ordered Ta0.5Nb0.5C (P-6m2), biaxial ε∥ = +1.6%, (0001) plane | r2SCAN meta-GGA | average volume per atom 13.5 Å³/atom
Ga2AlAs3 (Imm2), biaxial ε∥ = +1.6%, (001) plane | CHGNet 0.3.0 (machine-learned potential) | average volume per atom 23.7 Å³/atom
ordered TaWSe3.5Te0.5 (P1) | PBE+D3(BJ) (remark: doubtful: it relaxed to a cell whose proportions differ from the given one's by over 8%) | average volume per atom 21.1 Å³/atom
SiSn (Amm2) | DFT (PBE) | average volume per atom 22.2 Å³/atom
Ca2ScNbO6 (P4/mmm) | vdW-DF | average volume per atom 13.4 Å³/atom
InAlSb2 (P3m1), +2% uniaxial strain along [11-20] | DFT (PBEsol) | average volume per atom 32.1 Å³/atom
β-moly disilicide, biaxial ε∥ = +3.6%, (0001) plane | DFT (PBE) | average volume per atom 14.2 Å³/atom; vs expt.: unstrained MoSi2 (I4/mmm): volume 13.42 Å³/atom (diffraction)
CoAu2AgSn4 (P2/m) | DFT (PBEsol) | average volume per atom 20.6 Å³/atom